First-principles data

PET-OMat-S (machine-learned potential) run on Ca2RhNiGe2 [#115] finished: lowest optical phonon at the zone centre (negative if imaginary) = 107.5 cm⁻¹
DFT-PBEsol run on CdHg4Te5 [#82] (remark: without LO-TO splitting) finished: top optical phonon = 148 cm-1; vs experiment: Hg0.8Cd0.2Te (alloy, F-43m): highest zone-centre phonon 152 cm⁻¹ (film, 300 K, far-infrared reflectivity)
DFT (r2SCAN) run on Ca4PI5 [#12] finished: transverse speed of sound in a polycrystal = 1.893 km/s, elastic Debye temperature = 188.7 K
DFT (r2SCAN) run on MgZnSi2Sb3P [#1] finished: calculated band gap = 0.91 eV
hybrid DFT (HSE06) run on Ni2PbO4 [Fd-3m] (remark: without LO-TO splitting) finished: top optical phonon = 644 cm-1
SOGGA run on Mn2FeCoAl8 [#139] finished: volume = 12.7 Å³/atom
DFT-PBEsol run on LaPbSbO6 [P312], +2% biaxial strain in the (11-20) plane finished: static permittivity = 17.0
DFT (r2SCAN) run on Co2Ir2Sb4TeSe3 [#1] finished: energy of formation = -0.37 eV/atom
HSEsol run on K3MgCdBiO6 [C2] finished: mean electron mass = 0.41 m_e
PET-MAD-S 1.6 (machine-learned potential) run on Mg2YSi2 [#123] finished: volume = 20.0 Å³/atom
PET-OMat-S (machine-learned potential) run on Ta3Ti3Ge2Si [#189] finished: bulk modulus = 168 GPa
PBEsol+SOC run on Cr2WNi9 [#164] finished: calculated band gap = 0.00 eV
r²SCAN+D4 run on BaGa2O4 (barium gallate) [#4], cell parameters taken from SrGa2O4 finished: calculated smallest direct gap = 4.073 eV
DFT (r2SCAN) run on Cd3Zn4Se7 [#160] finished: calculated smallest direct gap = 1.209 eV
r²SCAN+rVV10 run on CrFe4Cu [#216] finished: density of states within about 0.2 eV of the Fermi level = 0.810 states/eV per atom, spin polarisation near the Fermi level = -28.90 %, largest spin moment on one atom = 3.341 μB
hybrid DFT (HSE06) run on CsSnBr3 [R-3c] finished: calculated band gap = 1.22 eV